Computed values

Calculations on Sr2OTe (space group R-3m, No. 166) with PBE (remark: doubtful) yield an ε(0) of 36.
Calculations on Be15Zr6Co8 (space group Fm-3m, No. 225) with PBE yield a net spin moment of 0.0 μB per atom.
Calculations on In4NPAs2 (space group R3m, No. 160) (uniaxially strained by -3% along [0001]) with PBE yield a mean atomic volume of 25 A^3/atom.
With RPBE, we obtain for AlB2-type TiB2 (space group P6/mmm) (-3% biaxial strain in the (11-20) plane, other dimensions held) a calculated electronic band gap of 0.0 eV. Experimentally, unstrained TiB2 (P6/mmm) has a band gap of 0 eV (a metal, no gap).
Calculations on hafnium titanate (space group P-4m2, No. 115) (external pressure of 9 GPa) with LDA yield a mean atomic volume of 10 A^3/atom.
With SevenNet-0 (machine-learned potential), we obtain for tantalum(V) oxide (space group Pmm2, No. 25) ((001) biaxial strain, ε = +3%) (remark: doubtful) a strain energy E_s of 30.15 meV per atom and a mean in-plane normal stress in the tension-positive convention of 11.99 GPa.
With PBE+D3(BJ), we obtain for CdGeS3 (space group R3m, No. 160) (cell parameters taken from ZnGeS3) a density of states within about 0.2 eV of the Fermi energy of 0.434 states/eV per atom.
With LDA, we obtain for Cs2Cu2Cl3Br3 (space group Cm, No. 8) (remark: doubtful) an E_f of -1.5 eV/atom.
Calculations on hafnium germanate (space group I-4m2, No. 119) with PBE yield a calculated minimum vertical band gap of 3.104 eV.
With PET-OMat-S (machine-learned potential), we obtain for SmNi2Si3 (space group P6/mmm, No. 191) an E_f of -0.6 eV/atom.
Calculations on In2AlAs3 (space group P3m1, No. 156) with PBE+D3(BJ) yield a calculated minimum vertical band gap of 0.146 eV.
Calculations on magnesium tin nitride (space group R3m, No. 160) ((11-20) biaxial strain, ε = +1%) with LDA (remark: without LO-TO splitting) yield a highest Γ-point phonon frequency of 659 cm^-1.
Calculations on SnGe4SeTe4 (space group Cm, No. 8) (+2% biaxial strain parallel to (010), zero out-of-plane strain) with GLLB-SC yield a calculated electronic band gap of 0.8 eV.
With r2SCAN, we obtain for ScPb2NbO6 (space group Pmm2, No. 25) (remark: doubtful) a m_e* of 0.97 mₑ.
With PET-OMat-S (machine-learned potential), we obtain for TiTaSiGe (space group Pmmm, No. 47) a mean atomic volume of 16 A^3/atom.
With PET-OMat-S (machine-learned potential), we obtain for HfRu2N3 (space group P-3m1, No. 164) a stiffness matrix element C44 of 162.4 GPa, a Poisson's ratio (Hill) of 0.288, a longitudinal sound velocity v_l (polycrystalline) of 6.555 km/s, an aggregate shear-wave velocity V_S of 3.579 km/s and an elastic-constant Debye temperature T_D of 546.3 K.
Calculations on MnCuInAl (space group P4mm, No. 99) with r2SCAN (remark: doubtful: it includes the strain energy of another functional's geometry) yield an E_f of -0.1 eV/atom.
With r2SCAN, we obtain for ZnCu2 (space group I4/mmm) a lowest Γ-point phonon frequency excluding acoustic modes (imaginary reported as negative) of 187.6 cm^-1.
Calculations on TaMo2N3 (space group P6_3/mmc, No. 194) with PET-MAD-S 1.6 (machine-learned potential) yield a mean atomic volume of 10 A^3/atom.
With r2SCAN, we obtain for LuIn3 (space group Pm-3m, No. 221) a mean atomic volume of 24 A^3/atom. In the lab, LuIn3 (Pm-3m) shows a volume of 23.59 Å³/atom (diffraction).
Calculations on Y2Sc5N7 (space group Immm) with MACE-MPA-0 (machine-learned potential) yield an E_f of -1.8 eV/atom.
Calculations on Mg2AgCd (space group Fm-3m, No. 225) with PBE yield a density of states within about 0.2 eV of the Fermi energy of 0.270 states/eV per atom and an average Fermi velocity of 12.90 10⁵ m/s.
With PBEsol, we obtain for InAlAsSb (space group Pmm2, No. 25) a mean atomic volume of 29 A^3/atom.
Calculations on Cs2Sn4Cl5Br5 (space group Cm) (+1.2% uniaxial strain along [100]) with HSE06@PBE yield a calculated minimum vertical band gap of 3.917 eV.
Calculations on CuAu-I-type platinum manganese with LAK (remark: doubtful: it relaxed to a cell whose proportions differ from the given one's by over 8%) yield a net spin moment of 0.0 μB per atom.
Calculations on rock-salt lanthanum monophosphide with PBEsol yield a longitudinal sound velocity v_l (polycrystalline) of 5.152 km/s, an aggregate shear-wave velocity V_S of 2.972 km/s and an elastic-constant Debye temperature T_D of 328.6 K.
Calculations on gallium(III) arsenide (space group F-43m, No. 216) (cell parameters taken from GaP) with PW91 yield a reciprocal of the direction-averaged inverse hole effective mass of 0.132 mₑ. As measured, unstrained GaAs (F-43m) has a hole mass of 0.5 m_e (298 K).
Calculations on Re3Cr3Pt2 (space group Amm2, No. 38) with PBEsol yield an E_f of -0.1 eV/atom.
Calculations on sodium iodide (space group Fm-3m, No. 225) ((110) biaxial strain, ε = +1.6%) with PET-OMat-S (machine-learned potential) yield a strain energy E_s of 1.634 meV per atom and a mean in-plane normal stress in the tension-positive convention of 0.453 GPa.
Calculations on SnSi7Ge8 (space group P-4m2, No. 115) (external pressure of 2 GPa) with PBE0@PBE yield a calculated electronic band gap of 1.4 eV.
Calculations on hcp indium metal (space group P6_3/mmc, No. 194) with LDA yield a mean atomic volume of 25 A^3/atom. Experimentally, In (I4/mmm) has a volume of 26.02 Å³/atom (diffraction).
With PET-OMat-S (machine-learned potential), we obtain for VSiC2 (space group P3m1, No. 156) a mean atomic volume of 11 A^3/atom.